Compound	Symmetry	Case	Functional	Remark	Result	experiment
TaNbVO6	No. 102	spins alternating (001) planes	DFT (r2SCAN)	-	maximum local spin moment 2.339 Bohr magnetons; energy relative to the ferromagnetically initialized configuration 1.04 meV per V atom	-
TaSiGe	P3112	-1.6% uniaxial strain along [0001]	DFT (r2SCAN)	-	unit-cell edge length a 4.890 Å; c-axis length 6.543 Å; density 10.36 g/cm3; average nearest-neighbor distance 2.583 Å; shortest Ge nearest-neighbour distance 2.571 Å; longest Ge–X distance (X = first-shell neighbor) 2.891 Å	-
AlGa2As3	No. 8	-	PET-OMat-S+D3(BJ) (machine-learned potential)	-	K0 69 GPa	-
Mg2Cd2SeTe3	No. 156	-	MACE-MPA-0 (machine-learned potential)	without LO-TO splitting	highest phonon wavenumber at q = 0 (without LO–TO splitting) 248 1/cm	-
Ba3SrNb2O9	P-3m1	-	r²SCAN+rVV10	-	volume per atom 15.7 Å³/atom	Ba3SrNb2O9 (P63/mmc): volume = 16.33 Å³/atom (diffraction)
Co7CdO8	No. 156	-	MACE-MPA-0 (machine-learned potential)	not the ground state	lowest zone-center optical phonon frequency (negative if imaginary) 33.87 1/cm	-
Sn3P4	P-43m	-	hybrid DFT (HSE06)	-	ΔHf 0.06 eV per atom	-
TaSn2Pt2Se10	P-3m1	-0.8% uniaxial strain along [1-100]	HSE06+D3(BJ)	-	density of states within about 0.4 eV of the Fermi energy 0.148 states/eV per atom; strain energy 0.527 meV/atom; stress along the uniaxial loading direction (positive for tension) -0.994 GPa	-
AgScLu2O6	No. 2	-	DFT (PBEsol)	-	strong-absorption edge at α = 10 × 10⁴ cm⁻¹ 1.652 eV; reflectivity at 589 nm 31.02 %; 589 nm refractive index 2.981; 589 nm extinction coefficient 1.199; 193 nm refractive index 2.364; 193 nm extinction coefficient 0.847	-
orthorhombic W3In2O12	-	+3% biaxial strain in the (001) plane	PET-OMAD-S (machine-learned potential)	-	volume per atom 19.6 Å³/atom	unstrained W3In2O12 (Pbcn): volume = 18.38 Å³/atom (diffraction)
Mg5Na	No. 191	-	DFT (PBEsol)	-	elastic stiffness c33 63.71 GPa; elastic stiffness c44 18.63 GPa; isotropic Poisson ratio (VRH) 0.220; longitudinal sound speed in the polycrystalline material 5.801 km s⁻¹; S-wave velocity of the polycrystalline material 3.475 km s⁻¹; Debye temperature (elastic) 383.4 K	-
Sn2GeZnSe4	No. 6	-	DFT (LDA)	-	computed energy band gap 0.26 eV	-
Au3Cu	Imm2	-	HSE12s	-	density of states within about 0.2 eV of the Fermi energy 0.242 states/eV per atom; mean Fermi speed 11.99 10⁵ m/s	-
Bi4Au3AgO8	No. 166	-	hybrid DFT (HSE06)	doubtful	ΔHf -0.61 eV per atom	-
Mn2BaN3	No. 63	-	DFT (r2SCAN)	-	density of states within about 0.4 eV of the Fermi energy 0.533 states/eV per atom	-
MoWLu2	No. 99	-	WC	-	ΔHf 0.14 eV per atom	-
In3Se	No. 44	-	SevenNet-0 (machine-learned potential)	doubtful: it relaxed to a cell whose proportions differ from the given one's by over 8%	volume per atom 28.4 Å³/atom	-
WNi3	P63/mmc	-	DFT (PBEsol)	-	ΔHf -0.06 eV per atom	-
GaPt3Y4	No. 25	-2% biaxial strain in the (001) plane	DFT (r2SCAN)	-	computed energy band gap 0.00 eV	-
Au2Ni	No. 12	-	MACE-MPA-0 (machine-learned potential)	-	volume per atom 15.7 Å³/atom	-
RuTa2Ge2	No. 127	-	LDA (VWN)	-	computed energy band gap 0.00 eV	-
MgHg2PbTe4	No. 160	-	SOGGA	doubtful: the gap is so narrow that the bands may be inverted	electron effective mass m* 0.07 m_e	-
ZnGaInO4	No. 160	-1.5% biaxial strain in the (11-20) plane	BLYP	-	electron effective mass m* 0.17 m_e	unstrained ZnGaInO4 (amorphous): electron mass = 0.34 m_e
NaCl-type GaTe	-	-0.75% uniaxial strain along [001]	DFT (PBEsol)	-	density of states within about 0.2 eV of the Fermi energy 0.388 states/eV per atom; mean Fermi speed 11.72 10⁵ m/s; strain energy 0.314 meV/atom; stress along the uniaxial loading direction (positive for tension) -0.576 GPa	-